Simulation summary

| compound | symmetry | case | functional | remark | result | measured |
|---|---|---|---|---|---|---|
| barium strontium titanium oxide (BaSrTi₂O₆) | I4mm, tetragonal | - | PBEsol | - | computed largest Eg near the Fermi energy 1.821 eV; computed occupied-unoccupied gap 1.821 eV | BaSrTi2O6 (alloy, Pm-3m): band gap = 3.46 eV (film, optical absorption edge) |
| tungsten vanadium oxide (WVO₄) | Cmmm, orthorhombic | - | PET-OMat-S (machine-learned potential) | doubtful: it relaxed to a cell whose proportions differ from the given one's by over 8% | polycrystalline shear modulus in the Voigt-Reuss-Hill approximation 81.86 GPa; aggregate Young's modulus Y (VRH) 217.5 GPa | - |
| β-NaFeO2-type GaLiS₂ | - | - | optB88-vdW | - | computed direct band gap 2.891 eV | optical gap = 4.02 eV (at 80 K, from a Tauc plot of absorption, on a single crystal) |
| Hg₄STe₃ | P-43m, cubic | substitutional As impurity at the Te site, 1 out of 12 | PBE+D3 | - | computed occupied-unoccupied gap 0.000 eV | - |
| ScInN2 | P4/mmm | Se substituting for N (next to 2 In and 4 Sc), 1 in 16 | MACE-MPA-0 (machine-learned potential) | - | substitution energy E_sub 1.96 eV | - |
| indium gallium aluminum arsenide (InGa₂Al₃As₆) | Pm, monoclinic | substitutional Si impurity at the Ga site (site 1 of 2), 1 out of 4 | PBEsol | doubtful | substitution energy E_sub 1.28 eV | - |
| RuIr | R-3m | (11-20) surface, 8.0 Å film | PBE | doubtful: it includes the strain energy of another functional's geometry | surface energy γ 2.92 J/m^2 | - |
| 3R-AgInO₂(11-20) slab | - | 8.2 Å thin film | LAK | - | VBM depth below vacuum 5.21 eV | - |
| C15 Cr₂Nb | - | substitutional Mo impurity at the Cr site, 1 out of 16 | r2SCAN+rVV10 | doubtful | electronic density of states near the Fermi level (within about 0.4 eV) 0.930 states/eV per atom | - |
| alpha-RbAlF4 | P4/mbm | (100) surface, 5.2 Å film | PBE | - | EA 1.64 eV | - |
| Zr3Ag3Sn2 | P4mm | - | PBE | doubtful: it includes the strain energy of another functional's geometry | ΔEf -0.20 eV per atom | - |
| Pb₂SeTe | P1, triclinic | neutral Te on the Pb site (site 5 of 6), simulation box of 24 atoms | r2SCAN | - | average displacement of first-nearest-neighbor atoms away from the defect site 0.025 Å; max. displacement of host atoms 0.373 Å | - |
| α-O₅V₂(0 1 0) slab | Pmmn, orthorhombic | 17.3 Å thin film | LDA | doubtful: it includes the strain energy of another functional's geometry | surface energy γ 0.97 J/m^2 | - |
| Mg2OsH6 | Fm-3m | (111) surface, 7.6 Å film | HSE06@PBE | - | EA 1.48 eV | - |
| S₈SiSn₃ | - | neutral missing S atom (site 2 of 3) in a sheet, simulation box of 24 atoms | HSE06@PBE | doubtful | EA 4.97 eV | - |
| SnPtS4 | P2/m | - | PBE+D3(BJ) | - | atomic volume 20.0 Å^3/atom | - |
| MnP-type PdSn(0 1 0) slab | - | 3.9 Å thin film | PBEsol | - | surface energy γ 1.10 J/m^2 | - |
| aluminum oxide (Al₂O₃) | Pbcn, orthorhombic | neutral interstitial Li, simulation box of 40 atoms | PBE | - | computed largest Eg near the Fermi energy 5.239 eV; computed occupied-unoccupied gap 0.000 eV | undoped Al2O3 (R-3c): band gap = 9.57 eV (at an unstated temperature, by vacuum ultraviolet spectroscopy) |
| Hf₂SSeTe₂ | Cm, monoclinic | substitutional P impurity at the S site (site 2 of 2), 1 out of 4 | PBE+D3(BJ) | - | lattice parameter along the a axis 26.26 Å; cell parameter along the b axis 3.754 Å; cell length c 6.519 Å; mean dopant–neighbour distance over the 3 closest atoms 2.516 Å; volume change per atom -0.402 % | - |
| F₆GeK₂ | P-3, trigonal | neutral F self-interstitial, simulation box of 27 atoms | r2SCAN | - | max. displacement of host atoms 0.558 Å | - |
| aluminum niobium oxide (AlNbO₄) | Cmmm, orthorhombic | (0 1 0) facet, 12.9 Å thin film | LDA | - | VBM depth below vacuum 7.35 eV | - |
| Mg-Al compound MgAl | Fd-3m, cubic | (0 0 1) facet, 8.5 Å thin film | PBEsol | doubtful | electronic density of states near the Fermi level (within about 0.2 eV) 0.621 states/eV per atom | - |
| BN | F-43m | (110) surface, 5.1 Å film | PBEsol | - | EA 4.05 eV | BN (cubic, F-43m): electron affinity = -0.3 eV |
| AsIn₄N₂P | P-42m, tetragonal | - | PET-MAD-S 1.6 (machine-learned potential) | - | polycrystalline shear modulus in the Voigt-Reuss-Hill approximation 34.73 GPa; aggregate Young's modulus Y (VRH) 92.13 GPa; ΔE_mix vs. P-43m In₄AsP₃ and P-43m In₄AsN₃ 55.38 meV per atom; VRH Poisson's ratio 0.327; Vickers hardness predicted by an empirical model 5.244 GPa; longitudinal sound velocity vl (polycrystalline) 4.765 km s⁻¹ | - |
| Mn-Fe-Co compound MnFe₂Co | Imm2, orthorhombic | (0 1 0) facet, 4.0 Å thin film | r2SCAN | - | max. atomic spin moment ms 3.689 μ_B | - |
| zirconium tin sulfide (ZrSnS₄) | Imma, orthorhombic | (1 1 0) facet, 7.6 Å thin film | PBE | - | VBM depth below vacuum 6.17 eV | - |
| Fe-Co-Ni compound Fe₃Co₄Ni₅ | Pm, monoclinic | substitutional Cu impurity at the Co site (next to 3 Co, 4 Fe and 5 Ni), 1 out of 8 | PBEsol | - | lattice parameter along the a axis 4.913 Å; cell parameter along the b axis 3.521 Å; cell length c 7.746 Å; mean dopant–neighbour distance over the 12 closest atoms 2.478 Å; volume change per atom 0.410 % | - |
| NaCl-type BiLu(0 0 1) slab | - | 15.6 Å thin film | PBE | - | E_vac − EF 3.98 eV | - |
| InGaSeTe | Cm | sheet, 3 layers | LDA | doubtful | EA 4.83 eV | - |
| brucite MgH2O2 | P-3m1 | sheet, 2 layers | SevenNet-0+D3(BJ) (machine-learned potential) | - | cleavage energy 0.51 J/m^2 | - |
| ferroelectric LiTaO3 | R3c | Ti substituting for Ta, 1 in 8 | PBEsol | - | M_tot per cell 0.999 μ_B; max. atomic spin moment ms 0.109 μ_B | - |
| Pt2Mo-type Ni₂V | Immm, orthorhombic | - | MEAM (force field) | doubtful: it relaxed to a cell whose proportions differ from the given one's by over 8% | atomic volume 12.1 Å^3/atom | volume = 11.57 Å³/atom (diffraction) |